Computed values

trigonal Mo<sub>2</sub>S<sub>3</sub>Te in P3m1, +1% uniaxial strain along [11-20] by GLLB-SC -> computed smallest direct gap 0.708 eV
trigonal Zn<sub>3</sub>S<sub>2</sub>Se in P3m1, at 3 GPa by PBEsol+U -> computed smallest direct gap 2.255 eV
monoclinic Ga2S3 in Cc, +6.75% shear strain between [100] and [010] by r2SCAN0 -> computed smallest direct gap 3.660 eV; vs expt.: unstrained Ga2S3 (Cc): band gap = 3.2 eV
β-PbO by rVV10 -> computed smallest direct gap 2.094 eV; vs expt.: PbO (P4/nmm): smallest direct gap = 2.84 eV (300 K, optical absorption)
trigonal Sr<sub>3</sub>CaNb<sub>2</sub>O<sub>9</sub> in P-3m1 by DFT (PBE) -> computed smallest direct gap 3.017 eV
skutterudite CoSb<sub>3</sub> by HSE06 hybrid DFT -> computed smallest direct gap 0.746 eV; vs expt.: band gap = 0.03 eV (skutterudite, ultraviolet photoemission spectroscopy)
triclinic LuAgV<sub>4</sub>O<sub>12</sub> in P-1, +1% biaxial strain in the (001) plane by PBE0 -> computed smallest direct gap 3.592 eV
InGa2AlP4 in Cm, -2% biaxial strain in the (010) plane by HSE06@PBE -> computed smallest direct gap 2.225 eV
orthorhombic GeSi<sub>3</sub>O<sub>8</sub> in Cmmm by HSE06@PBE -> computed smallest direct gap 5.551 eV
tetragonal Sr<sub>3</sub>HfTi<sub>2</sub>O<sub>9</sub> in P4/mmm, at 7.5 GPa by HSEsol -> computed smallest direct gap 3.613 eV
monoclinic In<sub>2</sub>GaAlO<sub>6</sub> in Cm, +1.6% uniaxial strain along [010], other dimensions held by HSE06@PBE -> computed smallest direct gap 3.134 eV
AgHgAsS3 in Cc, +1.6% biaxial strain in the (010) plane, other dimensions held by r2SCAN meta-GGA -> computed smallest direct gap 1.642 eV; vs expt.: unstrained AgHgAsS3 (Cc): optical gap = 1.9 eV (at an unstated temperature)
zinc-blende CuCl in F-43m, +1.5% biaxial strain in the (110) plane, other dimensions held by PBE+D3(BJ) -> computed smallest direct gap 0.522 eV; vs expt.: unstrained CuCl (zincblende, F-43m): band gap = 3.4 eV
tetragonal MgSn<sub>5</sub>O<sub>6</sub> in P4mm, +1.5% biaxial strain in the (001) plane by r2SCAN+rVV10 -> computed smallest direct gap 1.650 eV
tetragonal HfSn<sub>3</sub>O<sub>8</sub> in P-42m, at 6 GPa by HSE06@PBE -> computed smallest direct gap 3.590 eV
trigonal Al<sub>3</sub>AsSb<sub>2</sub> in P3m1 by DFT (PBEsol) -> computed smallest direct gap 0.281 eV